First-principles data

| Compound | Space group | Case | Method | Remark | Calculated band gap [eV] | measured |
|---|---|---|---|---|---|---|
| orthorhombic W2Al3 | Fmmm | - | RPBE | - | 0.0 | - |
| monoclinic Cd6S2SeTe3 | Cm | biaxial ε∥ = -2%, (001) plane | HSE06@PBE | - | 1.3 | - |
| hexagonal LuGaO3 | P63/mmc | [0001]–[11-20] shear strain: +0.75% | HSE06@PBE | - | 4.0 | - |
| CdSnF6 | R-3 | - | revPBE | - | 4.0 | - |
| Nb2CP MAX phase | - | - | AM05 | - | 0.0 | - |
| zincblende GaAs | F-43m | +3% [110] uniaxial strain | PBE+D3(BJ) | - | 0.2 | unstrained GaAs (F-43m): band gap = 1.5 eV (0 K) |
| monoclinic ordered Mg0.25Cd0.75S0.5Se0.5 | Cm | biaxial ε∥ = -1%, (001) plane | DFT-r2SCAN | - | 1.5 | - |
| molybdite (MoO3) | - | [010]–[100] shear strain: +1.8% | rev-vdW-DF2 | - | 1.8 | unstrained MoO3 (α, orthorhombic, Pnma): optical gap = 3.1 eV (powder, 298 K, approximate, UV-Vis diffuse reflectance) |
| tetragonal BaNi2Bi2O | P4/mmm | - | revPBE | doubtful | 0.0 | - |
| Al2SbP | R3m | - | DFT-PBE | - | 0.4 | - |
| monoclinic YGa2AlN4 | Pm | ε = +1.6% along [100], all other strain components zero | HSE06@PBE | - | 2.5 | - |
| rhombohedral CuCrS2 | R-3m | - | DFT-PBE | - | 0.8 | CuCrS2 (R3m): band gap = 0.83 eV (nanostructure, UV-vis-NIR absorption) |
| cubic ordered Hf0.5Zr0.5Mo2 | F-43m | ε = -3% along [001], all other strain components zero | DFT-PBE | - | 0.0 | - |
| orthorhombic Ba2TiPbO6 | Amm2 | biaxial ε∥ = +3.6%, (100) plane | PBE0 | - | 2.7 | - |
| SiGeN2O | P21 | -1% biaxial strain in the (100) plane | HSE06@PBE | - | 5.5 | - |
| BaI2 | Fm-3m | - | DFT-PBE | - | 3.6 | - |
| orthorhombic AuO2 | Fmmm | under biaxial strain of +3% in the (001) plane, other dimensions fixed | r²SCAN+rVV10 | - | 0.0 | - |
| rhombohedral Sb2S3 | R-3m | - | r²SCAN+D3(BJ) | - | 0.4 | Sb2S3 (Pnma): band gap = 1.62 eV |
| trigonal BAl3N4 | P3m1 | - | GW (G₀W₀@PBE) | - | 5.7 | - |
| BaSrNBr | R3m | +2.4% uniaxial strain along [0001] | HSE06@PBE | - | 2.7 | - |
| monoclinic Sc2S3 | C2/m | -0.5% [010] uniaxial strain | DFT-r2SCAN | - | 1.4 | unstrained Sc2S3 (Fddd): band gap = 2.8 eV |
| hexagonal LaCl3 | - | - | PBE0 | - | 6.4 | band gap = 7.0 eV |
| trigonal In3Ga2AlN6 | P3m1 | - | DFT-PBE | - | 0.3 | - |
| trigonal ordered In0.5Al0.5N | P3m1 | -1% [0001] uniaxial strain | GW (G₀W₀@PBE) | - | 2.0 | In0.5Al0.5N (alloy, wurtzite, P63mc): optical gap = 2.56 eV (film, sputtered on sapphire, degenerate n-type 10^20-10^21 cm-3, Burstein-Moss shifted) |